Simulation summary

We ran PBE on TbNiSi2 (space group Cmcm) and found that its incompressibility is 123 GPa.
We ran r2SCAN on Ba2NiF6 (space group I4/mmm) and found that its incompressibility is 69 GPa.
We ran r2SCAN on wurtzite magnesium sulfide and found that its incompressibility is 60 GPa. When MgS (Fm-3m) is measured, the bulk modulus is 78.9 GPa.
We ran r2SCAN on GdZnAsO (space group P4/nmm) and found that its incompressibility is 81 GPa.
We ran r2SCAN on YRu2 (space group Fd-3m) (non-spin-polarized) and found that its incompressibility is 179 GPa.
We ran r2SCAN on VCrNi4 (space group Pmmm) and found that its incompressibility is 207 GPa.
We ran r2SCAN on LuB3O6 (space group C2) and found that its incompressibility is 63 GPa.
When AgHgI3 (space group Cc) is calculated with r2SCAN+rVV10, the incompressibility is 16 GPa.
When NaAl2F7 (space group Imma) is calculated with r2SCAN, the incompressibility is 57 GPa.
We ran r2SCAN on LaGdN2 (space group R-3m) and found that its incompressibility is 143 GPa.
When L12 VPd3 is calculated with r2SCAN, the incompressibility is 179 GPa. When VPd3 (I4/mmm) is measured, the bulk modulus is 180.3 GPa (ultrasonic sound velocities at 10 MHz).
We ran PBE on Hf5GeC4 (space group P63/mmc) and found that its incompressibility is 193 GPa.
When CaRh4As3 (space group P4/mmm) is calculated with r2SCAN, the incompressibility is 133 GPa.
We ran r2SCAN on CaWMoO7 (space group P-1) and found that its incompressibility is 86 GPa.
We ran r2SCAN+rVV10 on orthorhombic perovskite cesium calcium iodide and found that its incompressibility is 18 GPa.
When TmIr4B4 (space group P42/nmc) is calculated with PBE, the incompressibility is 262 GPa.
We ran r2SCAN+rVV10 on Rb2CdF4 (space group I4/mmm) and found that its incompressibility is 47 GPa.
When CoBe3 (space group I4/mmm) is calculated with r2SCAN, the incompressibility is 156 GPa.
When double perovskite Sr2AlTaO6 (space group Fm-3m) (no spin) is calculated with PBE, the incompressibility is 170 GPa.
We ran r2SCAN on NaBeAlF6 (space group F-43m) and found that its incompressibility is 119 GPa.
We ran r2SCAN on ScB3O6 (space group R3) and found that its incompressibility is 122 GPa.
When Rh3PdSi4 (space group R3) (non-spin-polarized) is calculated with r2SCAN, the incompressibility is 229 GPa.
We ran PBE on Hf3TiNi2 (space group Fmm2) and found that its incompressibility is 133 GPa.
We ran PBE on Zr2V4N3 (space group P-421m) and found that its incompressibility is 224 GPa.